Bi2Sb4O8Te (space group P-1) by BEEF-vdW -> calculated band gap 1.47 eV
cubic antiperovskite Ca3GeO, [001] axis strained by +1.5%, remaining dimensions unchanged by SCAN0 -> calculated band gap 1.30 eV; vs experiment: Ca3GeO (Imma): optical gap 0.8 eV (from a Tauc plot for a direct gap, at room temperature, by diffuse reflectance, on a pressed powder)
Ag4In (space group I4/m) by DFT (r2SCAN) -> calculated band gap 0.00 eV
ordered ZnIn0.5Ga1.5O4 (space group No. 166) by hybrid DFT (HSE06) -> calculated band gap 3.81 eV
Ge1 Hg1 Li2 S2 Se2 (space group No. 5) by hybrid DFT (HSE06) -> calculated band gap 2.30 eV
Mn6 Nb1 Ta2 V3 (space group No. 65), biaxial ε_∥ = +3%, (010) plane by r²SCAN+SOC -> calculated band gap 0.00 eV
Ge1 Rh1 Sc1 (space group No. 189) by TASK -> calculated band gap 0.00 eV
MgCdZn2 (space group Cmmm) by hybrid DFT (HSE06) -> calculated band gap 0.00 eV
ordered Mg0.2Hg0.4Zn0.4O (space group No. 160) by hybrid DFT (HSE06) -> calculated band gap 0.74 eV
As2 S1 Se3 Sr1 (space group No. 1) by AM05 -> calculated band gap 1.05 eV
ordered Ge0.4Si0.6 (space group No. 74) by hybrid DFT (HSE06) -> calculated band gap 0.99 eV
As1 Nb2 (space group No. 139) by rev-vdW-DF2 -> calculated band gap 0.00 eV